1. NbO2F (space group P212121): DFT-HSE06 calculated minimum vertical gap between the valence and conduction bands 4.46 eV, calculated band gap including spin-orbit coupling 4.34 eV; vs experimental value: NbO2F (alloy, Pm-3m): band gap = 3.2 eV, band gap = 3.1 eV (diffuse reflectance)
2. In<sub>2</sub>Te<sub>3</sub> (space group C2/m, #12): DFT-HSE06 calculated minimum vertical gap between the valence and conduction bands 0.27 eV, calculated band gap including spin-orbit coupling 0.09 eV, calculated spin-orbit-corrected direct band-gap energy 0.18 eV; vs experimental value: In2Te3 (F-43m): smallest direct gap = 1.14 eV (298 K); In2Te3 (high-temperature, sphalerite, F-43m): band gap = 1.04 eV (298 K)
3. La2Bi2Ti3O12 (space group Fmm2): DFT-HSE06 calculated minimum vertical gap between the valence and conduction bands 3.76 eV, calculated band gap including spin-orbit coupling 3.49 eV, calculated spin-orbit-corrected direct band-gap energy 3.76 eV
4. PdS<sub>2</sub> (space group P2<sub>1</sub>/c, #14): DFT-HSE06 calculated minimum vertical gap between the valence and conduction bands 1.93 eV, calculated band gap including spin-orbit coupling 1.49 eV; vs experimental value: PdS2 (Pbca): band gap = 0.7 eV
5. AgBi(SO4)2 (space group R-3): DFT-HSE06 calculated minimum vertical gap between the valence and conduction bands 5.59 eV, calculated band gap including spin-orbit coupling 4.21 eV, calculated spin-orbit-corrected direct band-gap energy 4.42 eV
6. NaAu<sub>3</sub>TiSe<sub>4</sub> (space group P-43m, #215): DFT-HSE06 calculated minimum vertical gap between the valence and conduction bands 1.51 eV, calculated band gap including spin-orbit coupling 0.98 eV, calculated spin-orbit-corrected direct band-gap energy 1.33 eV
7. C24H20AlCl4P (space group No. 82): r2SCAN+rVV10 calculated minimum vertical gap between the valence and conduction bands 4.24 eV
8. NaCo5S8 (space group C2/m): DFT-HSE06 calculated minimum vertical gap between the valence and conduction bands 1.52 eV, calculated band gap including spin-orbit coupling 1.13 eV
9. Tm<sub>5</sub>V<sub>2</sub>O<sub>12</sub> (space group C2/m, #12): r2SCAN+U (remark: 4f levels left out) calculated minimum vertical gap between the valence and conduction bands 1.18 eV
10. Cs<sub>2</sub>TeBr<sub>4</sub>Cl<sub>2</sub> (space group I4/mmm, #139): DFT-HSE06 calculated minimum vertical gap between the valence and conduction bands 2.99 eV, calculated band gap including spin-orbit coupling 2.52 eV, calculated spin-orbit-corrected direct band-gap energy 2.87 eV
11. LaInOSe2 (space group P4/nmm): DFT-HSE06 calculated minimum vertical gap between the valence and conduction bands 1.75 eV, calculated band gap including spin-orbit coupling 1.58 eV, calculated spin-orbit-corrected direct band-gap energy 1.60 eV
12. CsMgTiF<sub>6</sub> (space group Imma, #74): DFT-HSE06 calculated minimum vertical gap between the valence and conduction bands 3.24 eV
13. Mg<sub>2</sub>PSe (space group R3m, #160): DFT-HSE06 calculated minimum vertical gap between the valence and conduction bands 1.13 eV, calculated band gap including spin-orbit coupling 1.11 eV
14. SrTe<sub>3</sub>S<sub>6</sub> (space group Cmc2<sub>1</sub>, #36): DFT-HSE06 calculated minimum vertical gap between the valence and conduction bands 1.33 eV, calculated band gap including spin-orbit coupling 1.00 eV, calculated spin-orbit-corrected direct band-gap energy 1.23 eV
15. SrPd(PO4)2 (space group C2/c): DFT-r2SCAN calculated minimum vertical gap between the valence and conduction bands 1.57 eV
16. C<sub>12</sub>H<sub>12</sub>AgK<sub>5</sub>N<sub>2</sub>O<sub>22</sub>S<sub>4</sub> (space group P-1, #2): r2SCAN+rVV10 calculated minimum vertical gap between the valence and conduction bands 2.09 eV
17. CsYCdCl<sub>6</sub> (space group P312, #149): DFT-HSE06 calculated minimum vertical gap between the valence and conduction bands 5.67 eV, calculated band gap including spin-orbit coupling 5.65 eV
18. Zn<sub>4</sub>P<sub>6</sub>N<sub>12</sub>Se (space group I-43m, #217): DFT-HSE06 calculated minimum vertical gap between the valence and conduction bands 5.93 eV, calculated band gap including spin-orbit coupling 5.86 eV
19. PbCrPa<sub>2</sub>O<sub>8</sub> (space group Cmmm, #65): DFT-HSE06 calculated minimum vertical gap between the valence and conduction bands 0.79 eV, calculated band gap including spin-orbit coupling 0.71 eV
20. Tl<sub>2</sub>ThU<sub>3</sub>O<sub>12</sub> (space group R-3m, #166): DFT-r2SCAN calculated minimum vertical gap between the valence and conduction bands 2.25 eV, calculated band gap including spin-orbit coupling 1.75 eV
21. scheelite-type CaSeO<sub>4</sub>: DFT-HSE06 calculated minimum vertical gap between the valence and conduction bands 5.83 eV, calculated band gap including spin-orbit coupling 5.78 eV
22. Na<sub>3</sub>WH<sub>8</sub> (space group I-42m, #121): DFT-HSE06 calculated minimum vertical gap between the valence and conduction bands 2.74 eV
23. RbGe2Cl5 (space group Cmcm): r2SCAN+rVV10 calculated minimum vertical gap between the valence and conduction bands 2.34 eV
24. TlLu<sub>2</sub>F<sub>7</sub> (space group Cmmm, #65): DFT-HSE06 calculated minimum vertical gap between the valence and conduction bands 6.83 eV, calculated band gap including spin-orbit coupling 6.26 eV, calculated spin-orbit-corrected direct band-gap energy 6.56 eV
25. HoFeTeO<sub>6</sub> (space group P-31c, #163): DFT-HSE06 (remark: 4f levels left out) calculated minimum vertical gap between the valence and conduction bands 3.92 eV, calculated band gap including spin-orbit coupling 3.88 eV
26. Na2PdIrF8 (space group P-1): DFT-r2SCAN calculated minimum vertical gap between the valence and conduction bands 0.52 eV
27. NaLiSe (space group Pnma, #62): DFT-HSE06 calculated minimum vertical gap between the valence and conduction bands 3.49 eV, calculated band gap including spin-orbit coupling 3.40 eV
28. PuP5 (space group P21/m): DFT-HSE06 calculated minimum vertical gap between the valence and conduction bands 1.29 eV
29. C<sub>17</sub>H<sub>16</sub>ClN<sub>2</sub>O<sub>2</sub>P (space group P-1, #2): r2SCAN+rVV10 calculated minimum vertical gap between the valence and conduction bands 2.96 eV
30. Rb<sub>2</sub>NaNpSe<sub>4</sub> (space group P2/m, #10): DFT-HSE06 calculated minimum vertical gap between the valence and conduction bands 0.99 eV
31. MgCoSi2O6 (space group Pbca): DFT-HSE06 calculated minimum vertical gap between the valence and conduction bands 4.97 eV
32. Ba<sub>4</sub>Nb<sub>2</sub>TcO<sub>12</sub> (space group R3m, #160): DFT-HSE06 calculated minimum vertical gap between the valence and conduction bands 1.60 eV